First-principles data

compound	symmetry	system	functional	remark	computed VBM–CBM gap [eV]	experiment
tin silicide (SnSi₂)	Fm3̄m	at 3 gigapascals	r²SCAN	-	0.0	-
beta-lithium alanate	-	uniaxially strained by -1% along [001]	HSE06@PBE	-	4.8	-
ScAlO3	R3c	-	HSE03	-	6.4	-
HfTiO4	I-4m2	+1% uniaxial strain along [001]	HSE06	-	3.8	HfTiO4 (orthorhombic, Pbcn): optical gap 3.42 eV (film, as deposited, indirect allowed transition, XPS Hf:Ti 0.48:0.52, optical absorption)
scandium indium gallium oxide (Sc₂InGaO₆)	R3	-3.6% (0001) biaxial strain	PBE	-	3.5	-
ilmenite-type zinc metasilicate	R3̄	-	HSE06@PBE	-	6.0	-
aluminum orthotantalate	P4̄m2	-	r²SCAN	-	3.4	-
tin(IV) oxide	P3₁21	-	HSE06	-	3.3	SnO2 (rutile, P42/mnm): band gap 3.8 eV (powder, UV-vis-NIR diffuse reflectance)
ZrLi₂TeO₆	R3	-	PBE0	-	5.3	band gap 4.06 eV
lithium metaplumbate	Cmc2₁	-	HSE06@PBE	-	2.5	-
TiSiC2	P3m1	-3% uniaxial strain along [0001]	GW (G₀W₀@PBE)	doubtful: the step to a band edge, which was taken from another method's bands, may not hold here	1.8	-
β-zirconium chloronitride	-	at 3 gigapascals	LDA	-	1.7	ZrNCl (R-3m) at ambient pressure: band gap 3.0 eV
sodium metaniobate	R3c	-	PBEsol0	-	4.8	NaNbO3 (Pbcm): optical gap 3.5 eV (at an unstated temperature, by electron energy-loss spectroscopy, on a polycrystal)
tantalum platinum nickel silicide (Ta₂PtNiSi₄)	Pm	-	revPBE	-	0.0	-
Ba₈P₄OH₂	I4/mmm	-	revPBE+D3(BJ)	-	0.7	-
Ge₂SbGaSe₅	P3m1	-	r²SCAN+rVV10	doubtful: the gap is so narrow that the bands may be crossed or inverted	0.0	-